Simulation summary

WC run on (111) cubic AuSn₂ surface in Fm3̄m, no. 225, film 7.7 angstroms in thickness (remark: doubtful: it includes the strain energy of another functional's geometry) finished: surface energy = 0.45 J/m²
GGA-PBE run on (112̄0) rhombohedral InAlPAs surface in R3m, no. 160, film 8.2 angstroms in thickness finished: surface energy = 0.52 J/m²
r²SCAN run on hexagonal LaRh₃B₂ in P6/mmm, no. 191 finished: volume = 13.6 Å³ per atom [measured: volume = 13.63 Å³/atom (diffraction)]
GGA-PBEsol run on (112̄0) rhombohedral CaMgGe₂Si₂ surface in R3m, no. 160, film 7.7 angstroms in thickness finished: mean distance to the nearest neighbour = 2.550 Å, distance between the film's outermost nuclei = 6.921 Å, shortest distance between two atoms = 2.316 Å
r²SCAN run on (100) B19 WIr surface, film 11.1 angstroms in thickness finished: density of states within about 0.2 eV of the Fermi level = 0.664 states/eV per atom
LDA run on (112̄0) rhombohedral InAlAsSb surface in R3m, no. 160, film 4.3 angstroms in thickness finished: electron affinity = 3.92 eV
GGA-PBE run on monoclinic GaScAl₂N₄ in Pm, no. 6 finished: mean distance from Al to its 4 nearest neighbours = 1.925 Å, mean distance from Sc to its 4 nearest neighbours = 2.073 Å
AM05 run on rock-salt RbCl, neutral Rb self-interstitial, supercell size: 32 atoms (remark: doubtful: the moment doesn't fit the electron count, so bands are partly filled on this k-mesh) finished: net spin moment of the cell = 0.750 μB, largest spin moment on one atom = 0.075 μB
GGA-PBEsol run on WMoS2Te2, V substituting for Mo in a sheet, under +2.4% of biaxial strain in its plane, 25% V finished: net spin moment of the cell = 0.993 μB, largest spin moment on one atom = 0.363 μB
GGA-PBE run on orthorhombic HfTi₂N₃ in Immm, no. 71 finished: density of states within about 0.2 eV of the Fermi level = 0.400 states/eV per atom
r2SCAN+D3(BJ) run on Mg3NH3 in Pm-3m, neutral Mg vacancy, 56-atom cell finished: largest spin moment on one atom = 0.393 μB
GGA-PBE run on (100) orthorhombic PtNiSi₂ surface in Pmn2₁, no. 31, film 3.5 angstroms in thickness finished: density of states within about 0.2 eV of the Fermi level = 0.609 states/eV per atom
GGA-PBEsol run on EuGe2-type CaSi2 in P-3m1, (11-20) surface, 7.7 Å film finished: surface energy = 0.89 J/m²
GGA-PBE run on Pb₄Te₃Se, atomically thin sheet finished: energy of formation = -0.36 eV per atom
PET-OMat-S (machine-learned potential) run on ZrTaSe₄, atomically thin sheet finished: mean in-plane Young's modulus of the sheet = 73.27 N/m
TPSS run on trigonal Li₂AuP in P3̄m1, no. 164, neutral antisite Au on the P sublattice, +1.2% biaxial strain in the (0001) plane of the ordered structure, 72-atom supercell, referenced to the pure elements (remark: doubtful: it includes the strain energy of another functional's geometry) finished: defect formation energy = 1.49 eV
HSE06@PBE run on (112̄0) trigonal InAl₂N₃ surface in P3m1, no. 156, film 6.5 angstroms in thickness finished: computed band gap = 2.25 eV
GGA-PBEsol run on NbTiN2 in P-3m1, (10-10) surface, 10.1 Å film finished: work function = 4.08 eV
optB88-vdW run on cubic Zr₃VC₄ in Pm3̄m, no. 221, Ta on the vanadium site, 1 out of 4 (remark: doubtful: it includes the strain energy of another functional's geometry) finished: substitution energy = -1.58 eV
r2SCAN+SOC run on rhombohedral Pb₂CGe in R3m, no. 160 finished: density of states within about 0.2 eV of the Fermi level = 0.236 states/eV per atom, mean Fermi velocity = 4.978 10⁵ m/s
GGA-PBEsol run on orthorhombic TiTa₂Co₉ in Cmmm, no. 65 finished: density of states within about 0.4 eV of the Fermi level = 1.206 states/eV per atom
PBE+D3(BJ) run on trigonal SiSSe in P3m1, no. 156, atomically thin sheet, 1-layer finished: cleavage energy = 0.37 J/m²
GGA-PBEsol run on half-Heusler ScNiSb, neutral antisite Ni on the Sb sublattice, 24-atom supercell, referenced to the pure elements finished: defect formation energy = 3.79 eV
r²SCAN run on AlGa2N3 in Imm2, (100) surface, 6.3 Å film finished: surface energy = 2.17 J/m²
AM05 run on (110) anatase HfO₂ surface, film 4.2 angstroms in thickness finished: ionization potential = 5.11 eV
GGA-PBEsol run on tetragonal Cd₃SSe₂ in I4̄m2, no. 119 (remark: doubtful: it includes the strain energy of another functional's geometry) finished: energy of formation = -0.57 eV per atom
GGA-PBEsol run on Cs2Pt3S2Se2 in Fmm2 finished: lattice constant a = 6.506 Å, lattice constant b = 11.09 Å, lattice constant c = 13.71 Å, density = 7.206 g/cm³, mean distance to the nearest neighbour = 2.676 Å, shortest distance between two atoms = 2.341 Å
GGA-PBE run on (0001) α-quartz SiO₂ surface in P3₂21, no. 154, film 5.5 angstroms in thickness finished: surface energy = 2.21 J/m² [measured: SiO2 (quartz, P3121): mean surface energy = 0.78 J/m² (powder)]
GGA-PBEsol run on monoclinic MoPAs in Cm, no. 8 finished: lattice constant a = 8.769 Å, lattice constant b = 3.205 Å, lattice constant c = 7.579 Å
GGA-PBEsol run on C38-type MnAlGe finished: lattice constant a = 3.848 Å, lattice constant c = 5.833 Å, density = 5.944 g/cm³, mean distance to the nearest neighbour = 2.507 Å, shortest distance between two atoms = 2.503 Å [measured: a = 3.914 Å, density = 5.65 g/cm³ (tetragonal)]
LDA run on (100) tetragonal In₃As₂Sb surface in I4̄m2, no. 119, film 4.4 angstroms in thickness finished: ionization potential = 4.97 eV
r²SCAN run on TiTaRu2 in P4/mmm, (110) surface, 8.7 Å film (remark: doubtful) finished: density of states within about 0.2 eV of the Fermi level = 0.641 states/eV per atom